Calculated properties

Q: What does MACE-MPA-0 (machine-learned potential) give for PbZnSeTe (space group R3m, no. 160) (remark: doubtful: the cell is unstable against strain in DFT)?
A: The elastic stiffness constant C<sub>11</sub> is 45.13 GPa, the elastic stiffness constant C<sub>12</sub> is 24.06 GPa, the elastic stiffness constant C<sub>13</sub> is 22.87 GPa, the elastic stiffness constant C<sub>33</sub> is 65.08 GPa and the elastic stiffness constant C<sub>44</sub> is -5.41 GPa.

Task: estimate the DFT (r2SCAN) result for an ultrathin sheet of ZrMo<sub>2</sub>O<sub>8</sub> (zirconium molybdate).
Answer: cell parameter a 5.906 Å, nearest-neighbor distance averaged over all atoms 1.783 Å, thickness between the outermost atoms 6.936 Å, distance from molybdenum to the closest atom in its first coordination shell 1.684 Å and maximum first-shell bond length around molybdenum 1.800 Å

Q: What does DFT (PBEsol) give for HfVN<sub>2</sub> (space group P-6m2, no. 187)?
A: The density of electronic states g(E) within roughly 0.2 eV on either side of the Fermi level is 0.442 states/eV per atom and the average Fermi velocity is 3.295 10⁵ m/s.

Task: estimate the PET-OMAD-S (machine-learned potential) result for GaB<sub>4</sub>P<sub>5</sub> (space group Cm, no. 8) (remark: without LO-TO splitting).
Answer: maximum zone-center phonon frequency (no LO-TO splitting) 757 1/cm

Q: What does MACE-MPA-0 (machine-learned potential) give for GaAlP<sub>2</sub> (space group P-4m2, no. 115) (biaxial ε<sub>∥</sub> = +0.5%, (001) plane)?
A: The energy difference ΔE with respect to the unstrained lattice is 0.375 meV/atom and the mean biaxial stress (tension positive) is 0.577 GPa.

Q: What does PBE0 give for Cd<sub>2</sub>AsI (space group R3m, no. 160)?
A: The calculated E<sub>g</sub> (direct) is 1.077 eV.

Q: What does DFT (r2SCAN) give for Rb<sub>2</sub>Mn<sub>3</sub>SnO<sub>9</sub> (space group P6<sub>3</sub>/m, no. 176)?
A: The maximum site-projected spin moment is 2.900 Bohr magnetons.

Task: estimate the HSE06@PBE result for HfSnSi<sub>2</sub>O<sub>8</sub> (space group I-4m2, no. 119) (-3.6% (001) biaxial strain, out-of-plane dimension fixed).
Answer: calculated E<sub>g</sub> (direct) 5.295 eV

Q: What does TPSS give for TiNbWN<sub>3</sub> (space group Imm2, no. 44)?
A: The atomic volume is 10.3 Å³/atom.

Task: estimate the r²SCAN+D3(BJ)-ATM result for Pt<sub>3</sub>S<sub>2</sub>Se<sub>4</sub> (space group P3m1, no. 156) (biaxial ε<sub>∥</sub> = +0.5%, (0001) plane) (remark: doubtful: it relaxed to a cell whose proportions differ from the given one's by over 8%).
Answer: atomic volume 20.6 Å³/atom

Q: What does DFT (PBEsol) give for Pb<sub>3</sub>SnTi<sub>2</sub>O<sub>9</sub> (space group Cmmm, no. 65) (under 4.5 GPa pressure) (remark: doubtful)?
A: The effective mass of electrons is 1.16 m₀.

Task: estimate the GW (G₀W₀@PBE) result for Lu<sub>2</sub>O<sub>3</sub> (lutetia) (space group P-3m1, no. 164) (remark: doubtful: differences from other cells or methods may come from unequal k-meshes, smearings or other settings).
Answer: calculated band gap E<sub>g</sub> 4.24 eV
As measured, Lu2O3 (Ia-3) has a band gap of 5.5 eV.

Q: What does DFT (LDA) give for alpha-Ga4GeO8 (space group C2/m)?
A: The formation enthalpy is -2.09 eV/atom.

Task: estimate the PET-OMat-S (machine-learned potential) result for InAlN<sub>2</sub> (space group R3m, no. 160).
Answer: atomic volume 13.2 Å³/atom

Q: What does Stillinger-Weber (force field) give for Hg<sub>5</sub>SSe<sub>4</sub> (space group I-4m2, no. 119)?
A: The Voigt–Reuss–Hill shear modulus is 19.72 GPa, the Hill-averaged Young's modulus is 52.80 GPa, the elastic stiffness constant C<sub>11</sub> is 83.42 GPa, the elastic stiffness constant C<sub>12</sub> is 35.64 GPa, the elastic stiffness constant C<sub>13</sub> is 44.63 GPa and the elastic stiffness constant C<sub>33</sub> is 74.17 GPa.

Task: estimate the DFT (PBEsol) result for PtCo<sub>3</sub>Ge<sub>2</sub>Si<sub>2</sub> (space group Amm2, no. 38).
Answer: density of electronic states g(E) within roughly 0.2 eV on either side of the Fermi level 0.651 states/eV per atom, spin polarization near the Fermi level -44.16 % and maximum site-projected spin moment 0.492 Bohr magnetons

Task: estimate the DFT (PBEsol) result for cubic rhenium trioxide (under 10 GPa pressure) (remark: doubtful).
Answer: density of electronic states g(E) within roughly 0.2 eV on either side of the Fermi level 0.212 states/eV per atom

Task: estimate the DFT (r2SCAN) result for LiNbS3 (space group R3c).
Answer: effective mass of electrons 0.72 m₀

Task: estimate the DFT (PBEsol) result for fluorite PrO<sub>2</sub> (space group Fm-3m, no. 225).
Answer: lowest zone-center optical phonon frequency (negative if imaginary) 291.1 1/cm

Task: estimate the DFT (LDA) result for FeCoB<sub>2</sub> (space group Pmn2<sub>1</sub>, no. 31).
Answer: density of electronic states g(E) within roughly 0.2 eV on either side of the Fermi level 0.656 states/eV per atom, spin polarization near the Fermi level -67.45 % and maximum site-projected spin moment 1.039 Bohr magnetons

Q: What does GFN1-xTB (tight binding) give for 3R-molybdenum diselenide (remark: doubtful: it relaxed to a cell whose proportions differ from the given one's by over 8%)?
A: The atomic volume is 20.2 Å³/atom.

Task: estimate the LDA+SOC result for an ultrathin sheet of TaWTe<sub>4</sub> (biaxially strained in plane by +1%).
Answer: calculated band gap E<sub>g</sub> 0.00 eV

Task: estimate the DFT (PBE) result for Cd<sub>4</sub>HgSe<sub>2</sub>Te<sub>3</sub> (space group Imm2, no. 44) (biaxial ε<sub>∥</sub> = +0.5%, (100) plane).
Answer: atomic volume 34.3 Å³/atom

Q: What does PBE+D3(BJ) give for TiS<sub>2</sub> (titanium disulfide) (space group P-3m1, no. 164)?
A: The atomic volume is 18.0 Å³/atom.
Experimentally, it has a volume of 19.14 Å³/atom (diffraction).

Task: estimate the PET-MAD-S 1.6+D3(BJ) (machine-learned potential) result for WSSe (space group R3m) (at 3 GPa).
Answer: atomic volume 18.1 Å³/atom

Task: estimate the PBE+U result for Na<sub>14</sub>Ni<sub>2</sub>O<sub>9</sub> (space group P-3, no. 147).
Answer: atomic volume 14.3 Å³/atom

Task: estimate the DFT (r2SCAN) result for In<sub>2</sub>BN<sub>3</sub> (space group P3m1, no. 156).
Answer: effective mass of electrons 0.10 m₀

Task: estimate the GFN1-xTB (tight binding) result for WTi<sub>3</sub>C<sub>4</sub> (space group R-3m, no. 166) (biaxial ε<sub>∥</sub> = +0.8%, (10-10) plane).
Answer: energy difference ΔE with respect to the unstrained lattice 2.039 meV/atom and mean biaxial stress (tension positive) 3.963 GPa

Q: What does DFT (PBEsol) give for MgZnO<sub>2</sub> (space group R3m, no. 160) (under 4 GPa pressure)?
A: The atomic volume is 11.5 Å³/atom.

Q: What does HSE06@PBE give for Mo<sub>4</sub>SeTe<sub>7</sub> (space group P3m1, no. 156) (+0.5% uniaxial strain parallel to [1-100])?
A: The calculated E<sub>g</sub> (direct) is 1.092 eV.

Q: What does DFT (PBE) give for RbCd<sub>4</sub>As<sub>3</sub> (space group R-3m, no. 166) (+2% (0001) biaxial strain, out-of-plane dimension fixed)?
A: The energy difference ΔE with respect to the unstrained lattice is 5.584 meV/atom and the mean biaxial stress (tension positive) is 1.734 GPa.

Q: What does DFT (PBE) give for titanium dioxide-II (biaxial ε<sub>∥</sub> = -3%, (010) plane)?
A: The ε<sub>s</sub> is 51.8.
Experimentally, unstrained TiO2 (rutile, P42/mnm) has a static permittivity of 173 (single crystal, along the principal crystal axis).